Calculated properties

* TiPtS2Se2 (P-3m1, No. 164): SCAN D(E) averaged from about 0.4 eV below to about 0.4 eV above E_F 0.362 states/eV per atom
* Cd2SSe (R3m, No. 160): HSE06@PBE calculated smallest valence-to-conduction band gap at the same k-point 1.394 eV
* Nb-Ag compound Nb3Ag (P2/m, No. 10), neutral Ag antisite on the Nb site (Ag_Nb) (site 1 of 2), 32-atom supercell, Nb-rich conditions: r²SCAN formation enthalpy 0.27 eV
* ReWS3Se (P3m1, No. 156): HSE06 calculated band-gap energy 0.00 eV
* Ta-W-Mo compound TaWMo (I4mm, No. 107), (1 1 0) surface plane, 4.5 Å thick layer: PBEsol surface formation energy 3.22 J/m^2
* antimony triselenide (Pnma, No. 62), two-dimensional crystal, 2L: PBEsol+D3(BJ) VBM depth below vacuum 5.02 eV; vs experiment: Sb2Se3 (orthorhombic, Pbnm setting, Pnma): ionisation energy = 5.13 eV ((100) face, XPS valence band edge and secondary electron cut-off)
* cadmium mercury sulfide CdHgS2 (P3m1, No. 156), (11-20) surface plane, 6.2 Å thick layer: HSE06@PBE calculated band-gap energy 2.54 eV
* Mg3ZnSi4N8 (R-3m, No. 166): SevenNet-l3i5 (machine-learned potential) atomic volume 8.7 Å^3/atom
* GeSiO4(1 1 0) surface (C222_1, No. 20), 10.0 Å thick layer: PBEsol calculated band-gap energy 3.60 eV
* TaSiC2 (P3m1), neutral Si interstitial, 36-atom cell: PBE D(E) averaged from about 0.4 eV below to about 0.4 eV above E_F 0.274 states/eV per atom
* GaAlB2N4(11-20) surface (P3m1, No. 156), 4.3 Å thick layer: PBE0@PBE conduction band minimum below the vacuum level 2.72 eV
* lutetium nitride(0 0 1) surface (Fm-3m, No. 225), 7.0 Å thick layer: PBE conduction band minimum below the vacuum level 2.85 eV
* Cr2SbBr2I (Pmm2, No. 25): LDA (remark: doubtful) D(E) averaged from about 0.2 eV below to about 0.2 eV above E_F 0.546 states/eV per atom
* lanthanum hafnium oxide La4Hf3O12 (R-3, No. 148): HSE06@PBE calculated band-gap energy 6.18 eV
* In2AlP2Sb (I-4m2), Ge substituting for In, 1 in 10: PBE calculated E_gap (HOMO-LUMO) 0.000 eV
* γ-gallium selenide, two-dimensional crystal, 2L: PBE0@PBE VBM depth below vacuum 6.21 eV; vs experiment: GaSe (P-6m2): ionisation energy = 5.4 eV (ultraviolet photoemission in ultrahigh vacuum)
* MoSiC2 (P3m1, No. 156): PBEsol formation enthalpy 0.28 eV atom⁻¹
* GeSi4C (Imm2), (010) surface, 5.5 Å film: revPBE work function 4.59 eV
* RuNi7Si4 (C2/m): PBE D(E) averaged from about 0.4 eV below to about 0.4 eV above E_F 0.463 states/eV per atom
* NiPt (P-6m2), (11-20) surface, 8.2 Å film: PBE average nearest-neighbor distance 2.514 angstrom, film thickness measured between the outermost atomic centers 6.720 angstrom, minimum interatomic distance 2.441 angstrom
* Cd5STe4 (Cm, No. 8), neutral S self-interstitial (S_i), 30-atom simulation cell: r²SCAN largest displacement of a host atom 1.054 angstrom
* In2GaTe2Se (P3m1, No. 156), neutral Se vacancy (V_Se), 24-atom simulation cell: LDA D(E) averaged from about 0.4 eV below to about 0.4 eV above E_F 0.360 states/eV per atom
* copper zinc selenide CuZnSe2 (R3m, No. 160): PBEsol calculated band-gap energy 0.00 eV
* Sn4GeCSi10 (Pm, No. 6): PBE density ρ 3.851 g cm⁻³, average nearest-neighbor distance 2.328 angstrom, unit cell dimension a 6.931 angstrom, cell parameter along the b axis 3.994 angstrom, c lattice constant 13.29 angstrom, cell angle beta (conventional cell) 100.0 °